DFT (LDA) gives RuCoAl2 (P21) (-1.5% biaxial strain in the (100) plane) an a-axis lattice constant of 4.714 Å, a cell parameter along the b axis of 4.556 Å, a length of lattice vector c of 4.593 Å, a crystal density of 7.203 g cm⁻³, a mean nearest-neighbor separation of 2.374 Å and a shortest Ru–neighbor distance in the first coordination shell of 2.422 Å.
DFT (PBEsol) gives ZrTiSiGe (Pm) (+0.75% biaxial strain in the (001) plane) an a-axis lattice constant of 5.231 Å, a cell parameter along the b axis of 3.775 Å, a length of lattice vector c of 6.750 Å, a crystal density of 5.977 g cm⁻³, a mean nearest-neighbor separation of 2.589 Å and a shortest Zr–neighbor distance in the first coordination shell of 2.671 Å.
DFT (r2SCAN) predicts that ordered HgS$_{0.5}$Te$_{0.5}$ (#115) (+0.5% biaxial strain parallel to (001)) has an a-axis lattice constant of 4.456 Å, a length of lattice vector c of 6.178 Å, a crystal density of 7.593 g cm⁻³, a mean nearest-neighbor separation of 2.666 Å, a shortest S–neighbor distance in the first coordination shell of 2.617 Å and a longest S bond length in the first coordination shell of 2.617 Å.
In experiments on Ti (fcc, Fm-3m), a = 4.116 Å (film, nanostructure, nanocrystalline, ECR plasma sputtered on NaCl, X-ray and electron diffraction). In experiments on Ti (phase not stated), the density is 4.51 g/cm³ (one of several solid forms). DFT (PBEsol) gives fcc Ti an a-axis lattice constant of 4.054 Å, a crystal density of 4.772 g cm⁻³ and a mean nearest-neighbor separation of 2.867 Å.
PBE+D3(BJ) predicts that WSSe (#187) (+4.5% biaxial strain parallel to (0001)) has an a-axis lattice constant of 3.357 Å, a length of lattice vector c of 24.54 Å, a crystal density of 8.175 g cm⁻³, a mean nearest-neighbor separation of 2.493 Å, a shortest W–neighbor distance in the first coordination shell of 2.446 Å and a longest W bond length in the first coordination shell of 2.557 Å.
In experiments on KTe (P-62m), a = 9.664, c = 6.478 Å (diffraction). DFT (PBEsol) predicts that alpha-KTe has an a-axis lattice constant of 9.493 Å, a length of lattice vector c of 6.382 Å, a crystal density of 3.334 g cm⁻³ and a mean nearest-neighbor separation of 3.170 Å.
As measured, unstrained CaMg2Sb2 (Al2CaSi2 type, P-3m1) has a density of 3.95 g/cm³ (direct density measurement). As measured, unstrained CaMg2Sb2 (P-3m1) has a = 4.649, c = 7.561 Å (polycrystal, powder X-ray diffraction). DFT (PBE) gives calcium magnesium antimonide (CaMg$_2$Sb$_2$) (#164) (uniaxial strain ∥ [11$\bar{2}$0]: +1%) an a-axis lattice constant of 4.690 Å, a length of lattice vector c of 7.566 Å, a crystal density of 3.803 g cm⁻³, a mean nearest-neighbor separation of 2.950 Å, a shortest Ca–neighbor distance in the first coordination shell of 3.271 Å and a longest Ca bond length in the first coordination shell of 3.291 Å.
DFT (LDA) predicts that Ge$_5$Si$_2$C (#156) (-1% biaxial strain parallel to (0001)) has an a-axis lattice constant of 3.718 Å, a length of lattice vector c of 12.41 Å, a crystal density of 4.823 g cm⁻³, a mean nearest-neighbor separation of 2.206 Å, a shortest Ge–neighbor distance in the first coordination shell of 2.221 Å and a longest Ge bond length in the first coordination shell of 2.440 Å.
DFT (r2SCAN) predicts that hafnium nitride (Hf$_2$N) (#136) has an a-axis lattice constant of 5.314 Å, a length of lattice vector c of 3.241 Å, a crystal density of 13.46 g cm⁻³, a mean nearest-neighbor separation of 2.222 Å, a shortest Hf–neighbor distance in the first coordination shell of 2.222 Å and a longest Hf bond length in the first coordination shell of 2.233 Å.
DFT (PBEsol) gives scandium gallium oxide (ScGaO$_3$) (#161) (uniaxial strain ∥ [0001]: -2%) an a-axis lattice constant of 5.198 Å, a length of lattice vector c of 13.46 Å, a crystal density of 5.144 g cm⁻³, a mean nearest-neighbor separation of 1.959 Å, a shortest Ga–neighbor distance in the first coordination shell of 1.934 Å and a longest Ga bond length in the first coordination shell of 2.091 Å.
DFT (PBEsol) gives Mo$_4$RuCo intermetallic (#166) (under 3 GPa pressure) an a-axis lattice constant of 3.656 Å, a length of lattice vector c of 24.39 Å, a crystal density of 9.595 g cm⁻³, a mean nearest-neighbor separation of 2.458 Å, a shortest Mo–neighbor distance in the first coordination shell of 2.408 Å and a longest Mo bond length in the first coordination shell of 3.135 Å.
DFT (PBEsol) gives gallium aluminum antimonide (GaAl$_2$Sb$_3$) (#44) an a-axis lattice constant of 4.350 Å, a cell parameter along the b axis of 13.05 Å, a length of lattice vector c of 6.149 Å, a crystal density of 4.653 g cm⁻³ and a mean nearest-neighbor separation of 2.656 Å.